AM05 run on MgBi2N (space group P63/mmc) (remark: doubtful) finished: D(E) averaged from about 0.2 eV below to about 0.2 eV above E_F = 0.401 states/eV per atom
TPSS run on tetragonal MgLaAgSi2 (space group I-4m2, #119) finished: V/N = 20.3 Å3/atom
r2SCAN+D3(BJ) run on trigonal ZrTaSTe3 (space group P3m1, #156), (0001) biaxial strain, ε = -3% finished: lattice parameter along the a axis = 3.621 Å, lattice parameter c = 13.50 Å, calculated density = 7.440 g/cc, mean nearest-neighbor separation = 2.723 Å, min. Te–1NN distance = 2.801 Å, longest Te–neighbour distance in the first coordination sphere = 2.854 Å
r2SCAN+rVV10 run on trigonal SnVS2Se2 (space group P-3m1, #164) finished: magnetization M = 0.17 μB per atom
PBEsol run on tetragonal Y6Sc2CN (space group P4/mmm, #123), cell parameters taken from Y6Ga2CN finished: theoretical energy band gap = 0.00 eV
r2SCAN+rVV10 run on trigonal W2AgTe4 (space group P3m1, #156), cell parameters taken from Nb2AgTe4 finished: mean nearest-neighbor separation = 2.744 Å, avg. NN distance at the W site (6 neighbors) = 2.755 Å
PET-OMat-S+D3(BJ) (machine-learned potential) run on monoclinic C6H8N2O2 (space group P21/c, #14), at 4.5 GPa finished: lowest optical phonon frequency at Γ (imaginary shown as negative) = 83.76 cm⁻¹
HSE06+D3 run on C6H18SSi2 (space group C2/c), at 6 GPa finished: V/N = 7.5 Å3/atom; vs lab value: C6H18SSi2 (C2/c) at ambient pressure: volume = 10.43 Å³/atom (100 K, diffraction)
SCAN run on orthorhombic ZrTiTa2N4 (space group Pmm2, #25) finished: enthalpy of formation = -1.54 eV atom⁻¹
HSE06@PBE run on Na2PtF6 (space group P-3m1) finished: theoretical energy band gap = 4.52 eV
PET-MAD-S 1.6 (machine-learned potential) run on Ga7N5P2 (space group I-4m2) finished: enthalpy of formation = -0.45 eV atom⁻¹
PET-MAD-S 1.6 (machine-learned potential) run on tetragonal BaCaSb (space group P4/nmm, #129) finished: lowest optical phonon frequency at Γ (imaginary shown as negative) = 56.99 cm⁻¹